Simulation summary

tantalum pentoxide, (010)-oriented film, about 13 Å thick by PBE → ionization energy 5.60 eV
WMoTe4 [No. 8], two-dimensional crystal, 3 layers by rVV10 (remark: doubtful) → ionization energy 4.79 eV
Cd2Hg2ZnTe5 [No. 160], (11-20) slab, 6.9 Å film by LDA → ionization energy 5.34 eV
rutile titanium dioxide, (110) slab, 9.7 Å film by PW91 → ionization energy 7.40 eV; vs measured: ionisation energy 8 eV ((110) face)
HfZrO4 [Pc], (010) surface, 15.1 Å film by PBEsol → ionization energy 7.09 eV
CdZnS2 [No. 160], (11-20) slab, 7.9 Å film by LDA → ionization energy 6.19 eV
gold(I) iodide [No. 138], two-dimensional crystal, 1 layer by PBE+D3(BJ) → ionization energy 4.87 eV
Al4Ga2Se3S3, two-dimensional crystal by RPBE → ionization energy 5.88 eV
CaAl2Si2 [No. 164], (11-20) slab, 4.1 Å film by PBE → ionization energy 4.11 eV
MgCdZn2Te4 [No. 8], (010) slab, 6.6 Å film by PBEsol → ionization energy 5.33 eV
4H-zinc sulfide, (11-20) slab, 7.6 Å film by HSE06@PBE → ionization energy 6.99 eV; vs measured: ZnS (phase not stated): ionisation energy 7.5 eV
Ba2MnO3 [No. 15], (001) slab, 6.3 Å film by PBE (remark: not the ground state) → ionization energy 2.09 eV